Simulation summary

According to GGA-PBE, TiMoRu2 (P4/mmm) has an average volume per atom of 14.7 Å^3/atom.

According to MACE-MPA-0 (machine-learned potential), trigonal Ag1 Cu6 In5 (No. 156) (at 4 GPa) has an average volume per atom of 17.5 Å^3/atom.

At the r²SCAN+rVV10 level, rutile-type iridium(IV) oxide shows an average volume per atom of 10.7 Å^3/atom. As measured, IrO2 (P42/mnm) has a volume of 10.68 Å³/atom (diffraction).

At the GGA-PBEsol level, tetragonal Al2 Co1 Nb1 (No. 123) (no spin) shows an average volume per atom of 14.1 Å^3/atom.

At the PBE+D3(BJ) level, WSTe (P-6m2) (+3% uniaxial strain along [1-100]) shows an average volume per atom of 20.8 Å^3/atom.

At the rSCAN level, orthorhombic Mo3 W4 (No. 42) (+2% uniaxial strain along [010]) shows an average volume per atom of 16.0 Å^3/atom.

At the CHGNet 0.3.0+D3(BJ) (machine-learned potential) level, InAsO4 (P3121) shows an average volume per atom of 13.8 Å^3/atom.

At the r²SCAN level, orthorhombic manganese sulphate (MnSO4) (No. 63) (no spin) shows an average volume per atom of 10.0 Å^3/atom. Measurements on MnSO4 (Cmcm) find a volume of 12.09 Å³/atom (diffraction).